DFT results

HSE06 run on Ga3AlN4 (Amm2), -1.5% uniaxial strain along [001] finished: calculated smallest direct gap = 3.546 eV; vs experiment: Ga3AlN4 (alloy, P63mc): band gap 3.95 eV (film, 106 nm, 300 K, spectroscopic ellipsometry)
HSE06 run on KB3S5 (P1) finished: calculated smallest direct gap = 3.611 eV
AM05 run on SnPb3STeSe2 (Pmm2), +1% uniaxial strain parallel to [100] finished: calculated smallest direct gap = 0.320 eV
GW (G0W0 from PBE) run on ordered Mg0.5Zn0.5O (P-6m2), under an applied pressure of 4.5 GPa finished: calculated smallest direct gap = 3.934 eV; vs experiment: Mg0.5Zn0.5O (alloy, P63mc): band gap 4.5 eV (film)
ωB97X run on ordered Ge0.25Si0.75 (P3m1), +2.4% biaxial strain in (0001), no Poisson relaxation finished: calculated smallest direct gap = 5.269 eV
HISS run on Al4CO4 (Cmc21), -0.5% biaxial strain in the (001) plane finished: calculated smallest direct gap = 6.022 eV
r2SCAN run on InAlN2 (Pmm2) finished: calculated smallest direct gap = 1.290 eV; vs experiment: Al0.5In0.5N (alloy, wurtzite, P63mc): optical gap 2.56 eV (film, sputtered on sapphire, degenerate n-type 10^20-10^21 cm-3, Burstein-Moss shifted)
rev-vdW-DF2 run on CsK2Na2H5 (C2/m) finished: calculated smallest direct gap = 2.676 eV
DD-RSH-CAM run on Mg4ZnCdS6 (C2/m), under an applied pressure of 15 GPa finished: calculated smallest direct gap = 3.416 eV
DD-RSH-CAM run on YInSe3 (P2_1/m) finished: calculated smallest direct gap = 2.655 eV
r2SCAN run on Zn2Ge2P3Sb (C2), lattice fixed to that of Zn2Ge2P3As finished: calculated smallest direct gap = 1.045 eV
HISS run on LaLuNb2O8 (Cm), +2% biaxial strain in (001), no Poisson relaxation finished: calculated smallest direct gap = 5.289 eV
HSE06 run on Hf3TiRh4P4 (P-43m), on the lattice of Hf3TiRh4As4 finished: calculated smallest direct gap = 1.413 eV
TASK run on GeN (Pnnm) finished: calculated smallest direct gap = 1.773 eV
HISS+SOC run on BiSbSeTe2 (R-3m) (remark: doubtful: the gap is so narrow that the bands may be crossed or inverted) finished: calculated smallest direct gap = 0.105 eV
PBEsol+D3(BJ) run on MgGa4As4Se (R3m), lattice fixed to that of MgAl4As4Se finished: calculated smallest direct gap = 0.507 eV
HSE06 run on Li2TlGaTe4 (I-4), +2% uniaxial strain parallel to [001] finished: calculated smallest direct gap = 1.705 eV
r2SCAN run on CsCuSe (Cmcm), -1.2% uniaxial strain parallel to [100] finished: calculated smallest direct gap = 1.817 eV
HSE06 run on CsHg2InSe4 (I222) finished: calculated smallest direct gap = 2.453 eV
B3PW91 run on RbAlTe2 (I4/mcm), on the lattice of KAlTe2 finished: calculated smallest direct gap = 3.148 eV
LDA run on BaGe2Br6 (C2/m) finished: calculated smallest direct gap = 2.459 eV
GW (G0W0 from PBE) run on In2GaP3 (P3m1) finished: calculated smallest direct gap = 1.101 eV
HSE06 run on Sr2TaNO3 (Cmcm), -2.4% biaxial strain parallel to (010) finished: calculated smallest direct gap = 1.845 eV
rVV10 run on YIrH6 (R-3m) finished: calculated smallest direct gap = 2.711 eV